| Formula | Space group | Theory | Calculated energy band gap [eV] | lab value |
|---|---|---|---|---|
| Ag16Al7SbB8O32 | I-4 | HSE06 | 1.2 | - |
| La4Ni3RuSi4 | Pmm2 | r²SCAN | 0.0 | - |
| Pd3Bi2S2 | I2_13 | HSE06 with spin-orbit coupling | 0.0 | - |
| orthorhombic SiAs2 | Pbam | DD-r2SCANH with spin-orbit coupling | 1.7 | - |
| Y12Si5S28 | P1 | r²SCAN | 2.1 | Y6Si2.5S14 (alloy, hexagonal, P63): band gap = 2.4 eV |
| Ni3Bi2S2 | I2_13 | r2SCAN+rVV10 | 0.0 | Ni3Bi2S2 (C2/m): band gap = 0 eV (a metal, no gap) |
| Li2SrSe2 | P-3m1 | HSE06 | 3.8 | - |
| IrSbS | Pca21 | HSE06 | 1.8 | - |